PBE+D3(BJ) gives AlB₇As₈ (space group Imm2) a mean atomic volume of 18 A^3/atom.
GFN1-xTB (tight binding) predicts that GeSi₃C₃Sn (space group P3m1) (pressure: 4 GPa) has a mean atomic volume of 13 A^3/atom.
SevenNet-0 (machine-learned potential) gives ordered Hf₀.₂₅Zr₀.₇₅Se₂ (space group Amm2) a mean atomic volume of 24 A^3/atom.
PET-OMat-S (machine-learned potential) gives InGaPSb (space group Pmm2) a mean atomic volume of 28 A^3/atom.
PW91 gives face-centered cubic Ir a mean atomic volume of 14 A^3/atom. Experiment gives it a volume of 14.15 Å³/atom (diffraction).
PBEsol gives kappa-phase Hf₉W₄S (-1% (0001) biaxial strain) a mean atomic volume of 19 A^3/atom.
PBE predicts that high quartz (SiO₂) (-1.5% (101̄0) biaxial strain) has a mean atomic volume of 14 A^3/atom. Measurements on unstrained SiO2 (P6222) find a volume of 13.23 Å³/atom (diffraction).
PBEsol predicts that TiSi₃O₈ (space group R3̄m) has a mean atomic volume of 19 A^3/atom.
SevenNet-0 (machine-learned potential) predicts that double perovskite Ba₂YBiO₆ has a mean atomic volume of 17 A^3/atom. Measurements on Ba2YBiO6 (Fm-3m) find a volume of 15.73 Å³/atom (diffraction).
PBE predicts that HfTaC₂ (space group R3̄m) (-1.5% (0001) biaxial strain) has a mean atomic volume of 12 A^3/atom.
PET-OMAD-S (machine-learned potential) predicts that HfSnC₂O₈ (space group I4̄m2) (pressure: 1.5 GPa) has a mean atomic volume of 9 A^3/atom.
PBE predicts that Nd₂Ni₃Si₂ (space group P2₁/c) has a mean atomic volume of 18 A^3/atom.